Simulation summary

* trigonal BaCa2RuFe2O9 [No. 156]: r2SCAN meta-GGA cell volume per atom 11.7 Å³ per atom
* Hf4Ta3C7 [C2/m]: PET-MAD-S 1.6 (machine-learned potential) cell volume per atom 11.8 Å³ per atom
* orthorhombic Ga2BAs2Sb [No. 44]: BEEF-vdW cell volume per atom 22.1 Å³ per atom
* orthorhombic RbSb [No. 19]: HSE06 hybrid DFT cell volume per atom 43.8 Å³ per atom [observed: volume 42.17 Å³/atom (diffraction)]
* monoclinic ordered Ga0.5Al0.5N [No. 8]: SevenNet-l3i5 (machine-learned potential) cell volume per atom 11.2 Å³ per atom
* orthorhombic hafnium(IV) oxide (HfO2) [No. 31]: DFT (PBEsol) cell volume per atom 10.9 Å³ per atom [observed: HfO2 (P21/c): volume 11.53 Å³/atom (diffraction)]
* CrMn2Si [Fm-3m]: DFT (PBEsol) cell volume per atom 10.6 Å³ per atom
* tetragonal RbNaS [No. 129]: DFT (PBEsol) cell volume per atom 27.2 Å³ per atom [observed: volume 27.78 Å³/atom (diffraction)]
* monoclinic TeSe2O6 [No. 14]: MACE-MPA-0 (machine-learned potential) cell volume per atom 17.3 Å³ per atom
* orthorhombic ordered In0.75Al0.25Sb [No. 42]: r2SCAN meta-GGA cell volume per atom 33.7 Å³ per atom
* BaN3Br [P21/m]: MACE-MPA-0 (machine-learned potential) cell volume per atom 21.5 Å³ per atom
* cubic hafnium monosilicide (HfSi) [No. 225]: DFT (PBEsol) cell volume per atom 18.7 Å³ per atom [observed: HfSi (Pnma): volume 16.97 Å³/atom (diffraction)]
* ScNi2Al2 [P4/nmm]: r2SCAN+rVV10 cell volume per atom 14.9 Å³ per atom
* monoclinic HfNb3C2N2 [No. 8]: DFT (PBEsol) cell volume per atom 11.0 Å³ per atom
* B2 ScAu: r2SCAN meta-GGA cell volume per atom 19.3 Å³ per atom [observed: volume 19.14 Å³/atom (diffraction)]
* Zr2Mo3Ir [P63/mmc]: DFT (PBEsol) cell volume per atom 17.4 Å³ per atom
* CoPt2Al4 [C2/m]: HSE06 hybrid DFT cell volume per atom 14.5 Å³ per atom
* tetragonal Zr2AgIn [No. 123]: DFT (PBEsol) cell volume per atom 20.1 Å³ per atom
* Ta8PdPt [P-1]: EAM (force field) cell volume per atom 17.8 Å³ per atom
* rhombohedral NbIr3 [No. 166]: DFT-LDA cell volume per atom 14.4 Å³ per atom [observed: NbIr3 (Pm-3m): volume 14.72 Å³/atom (diffraction)]
* V3C [Pnma]: r2SCAN+rVV10 cell volume per atom 10.8 Å³ per atom
* orthorhombic ordered MgSe0.1S0.1Te0.8 [No. 21]: PET-OMat-S+D3(BJ) (machine-learned potential) cell volume per atom 31.0 Å³ per atom
* Co6Mg3AlSi2 [Immm]: SevenNet-l3i5 (machine-learned potential) cell volume per atom 11.9 Å³ per atom
* orthorhombic Sc2BiSbO8 [No. 65]: HSE06 hybrid DFT cell volume per atom 12.3 Å³ per atom
* tetragonal WPd3Cu2 [No. 123]: DFT (PBEsol) cell volume per atom 13.6 Å³ per atom
* monoclinic Na2CdSiSe3S [No. 8]: r2SCAN meta-GGA cell volume per atom 23.2 Å³ per atom
* orthorhombic ordered Cd0.75Zn0.25Te [No. 26]: bond-order (force field) cell volume per atom 32.3 Å³ per atom
* orthorhombic ordered ZrS0.5Se1.5 [No. 31]: r2SCAN+rVV10 cell volume per atom 25.4 Å³ per atom
* CaGa2SnO6 [R-3]: DFT-LDA cell volume per atom 12.6 Å³ per atom
* Ba2CaWO6 [C2/m]: r2SCAN meta-GGA cell volume per atom 14.9 Å³ per atom [observed: Ba2CaWO6 (I4/m): volume 14.76 Å³/atom (diffraction)]
* tetragonal YIn6 [No. 125]: PET-MAD-S 1.6 (machine-learned potential) cell volume per atom 26.3 Å³ per atom
* orthorhombic Fe3Ni5 [No. 65]: r2SCAN meta-GGA cell volume per atom 11.0 Å³ per atom